Fe<sub>2</sub>NCl (space group P3m1); PBEsol; magnetization M 1.1 μB per atom
Nb<sub>3</sub>V<sub>3</sub>As<sub>2</sub> (space group R32), uniaxially strained by +0.8% along [11-20]; PBE; mean transverse normal strain -0.238 %
Sn<sub>2</sub>Ge<sub>3</sub>Si<sub>3</sub> (space group Pm), under biaxial strain of +1.2% in the (001) plane; r²SCAN; average volume per atom 25 Å³ per atom
elpasolite Cs2NaLaCl6 (space group Fm-3m); r2SCAN+rVV10; computed direct band gap 5.326 eV
magnesium monosulfide (space group P6<sub>3</sub>mc), under biaxial strain of +2.4% in the (0001) plane; LDA; out-of-plane strain ε<sub>⊥</sub> for the (0001) orientation -2.414 %
pyrite-type palladium diantimonide, -3% strain along the [110] axis, no transverse cell relaxation; PBEsol; N(E) within ~0.4 eV of E<sub>F</sub> 0.315 states/eV per atom; energy difference ΔE with respect to the unstrained lattice 9.516 meV/atom; σ<sub>uniaxial</sub> (tensile > 0) -4.620 GPa
KBSi2O6 (space group P212121), +3% uniaxial strain along [001], other dimensions held; PBEsol; computed E<sub>g</sub> 5.3 eV
Ga2AlSbAs2 (space group Cm), +2% biaxial strain in the (001) plane; LDA; orientationally averaged effective hole mass (harmonic average) 0.083 m₀; energy difference ΔE with respect to the unstrained lattice 7.269 meV/atom; ⟨σ<sub>∥</sub>⟩ (tension positive) 2.371 GPa
Pb3SnTi2O9 (space group Cmmm); SevenNet-0+D3(BJ) (machine-learned potential); average volume per atom 13 Å³ per atom
Sr<sub>2</sub>TiNbO<sub>6</sub> (space group P4/mmm); MACE-MPA-0 (machine-learned potential); average volume per atom 13 Å³ per atom
LiRuIn<sub>2</sub> (space group Fm-3m), under biaxial strain of +4.5% in the (110) plane; PBEsol; average volume per atom 18 Å³ per atom [experiment: unstrained LiRuIn2 (Fm-3m): volume = 16.69 Å³/atom (diffraction)]
WMoCo6 (space group P-6m2), +0.5% biaxial strain in the (0001) plane; RPBE; N(E) within ~0.2 eV of E<sub>F</sub> 0.738 states/eV per atom; DOS spin polarization near E<sub>F</sub> -8.28 %; maximum atom-resolved spin moment 0.313 μB
NaCl-type gallium monophosphide; GFN1-xTB (tight binding); energy relative to zinc blende 350.0 meV/atom
SrCoIn4 (space group Pmma); PBE; average volume per atom 24 Å³ per atom
Li2TiTa (space group Pmm2), on the lattice of Li2ScTa; LDA; N(E) within ~0.2 eV of E<sub>F</sub> 0.737 states/eV per atom; mean magnitude of the group velocity on the Fermi surface 3.435 10⁵ m/s
TaNbW<sub>2</sub> (space group P2/m), uniaxially strained by -2% along [100]; PBE; N(E) within ~0.2 eV of E<sub>F</sub> 0.664 states/eV per atom
AuSbTeSe (space group R3m); PET-OMAD-S (machine-learned potential) (remark: without LO-TO splitting); highest Γ-point phonon frequency 148 1/cm
Cd<sub>4</sub>SeTe<sub>3</sub> (space group P3m1), under biaxial strain of -1% in the (0001) plane; PBE (remark: without LO-TO splitting); highest Γ-point phonon frequency 175 1/cm
Zr<sub>2</sub>HfC<sub>3</sub> (space group I4/mmm); r²SCAN; N(E) within ~0.2 eV of E<sub>F</sub> 0.120 states/eV per atom
rhombohedral barium titanium oxide, uniaxially strained by -3% along [0001]; GW (G0W0 from PBE); computed E<sub>g</sub> 3.5 eV [experiment: unstrained BaTiO3 (tetragonal perovskite): band gap = 3.2 eV (approximate value)]
Ag<sub>5</sub>InSn<sub>2</sub> (space group Pmm2), under 4 GPa pressure; PET-OMAD-S (machine-learned potential); average volume per atom 18 Å³ per atom
magnesium metagermanate ilmenite, uniaxially strained by +1.5% along [11-20]; rigid-ion Morse (force field); energy difference ΔE with respect to the unstrained lattice 2.067 meV/atom; σ<sub>uniaxial</sub> (tensile > 0) 4.449 GPa
Ni3Cu3Sn2 (space group Amm2); PW91; N(E) within ~0.2 eV of E<sub>F</sub> 0.522 states/eV per atom
NaCrV2O6 (space group Cmm2); r²SCAN; maximum atom-resolved spin moment 3.040 μB